Calculated properties

A random alloy of NiW0.75Mo0.25O4 (P2/c) was studied in r²SCAN+U, where its average magnitude of the local Ni spin moment (atomic spheres) equals 1.70 μB.
The (001) surface of Ti5C4N (Immm, No. 71) (top layer a half-occupied layer of TiN, then TiC) was studied in r²SCAN, where its vacuum work function equals 3.12 eV.
Within r²SCAN, the (10-11) surface of D019 Mn3Ge (top layer 2 Mn, then MnGe) is found to have a vacuum work function of 3.92 eV.
zinc aluminate spinel was studied in r²SCAN, where its average volume per atom equals 9.4 A^3/atom. Experimentally, it has a volume of 9.46 Å³/atom (diffraction).
Within r²SCAN+rVV10, the (100) surface of AlGa3Sb4 (P-43m, No. 215) (top layer a half-occupied layer of Ga, then 2 Sb, from the bulk band edges) is found to have a CBM depth below vacuum of 3.84 eV.
Within r²SCAN with HSE06 band edges, Mg on the Al site in Al2Si2O7 (C2/c, No. 15) (remark: further charges may be stable) is found to have an emission FWHM at 300 K for electron capture in charge state 0 of 0.85 eV.
The (001) surface of β-CuAgPO4 (top layer Ag, then O, from the bulk band edges) was studied in HSE06, where its ionization potential (IP) equals 6.98 eV.
Within HSE06, an interstitial H atom in BeGeN2 (Pna2_1, No. 33) is found to have a (+1/-1) thermodynamic transition level above the valence band edge of 3.31 eV and a (+1/-1) thermodynamic transition level below the conduction band edge of 1.72 eV.
Within r²SCAN, a random substitutional alloy of Cd0.5Mg0.5CN2 (R-3m, No. 166) is found to have an average volume per atom of 12.0 A^3/atom.
A neutral Ti monovacancy in h-Al2Ti (Ti-rich limit) was studied in r²SCAN, where its defect formation energy without geometry optimisation equals 2.42 eV and its change in total magnetization equals 0.0 μB.
Within r²SCAN, the (110) surface of BeCa2Si2O7 (P-42_1m, No. 113) (top layer Ca, then 2 O and, on the other side, top layer SiO, then 2 O) is found to have an averaged surface energy E_surf of 1.28 J m⁻², a filled surface-state position with respect to the VB maximum of 0.41 eV, an energy of the lowest unoccupied surface state below the CBM of 0.91 eV and an average isotropic surface stress (positive = tensile) of -0.4 N/m.
The (100) surface of α-BaZr(PO4)2 (C2/m) (ending in O over O and P) was studied in r²SCAN, where its surface energy per unit area equals 0.99 J m⁻².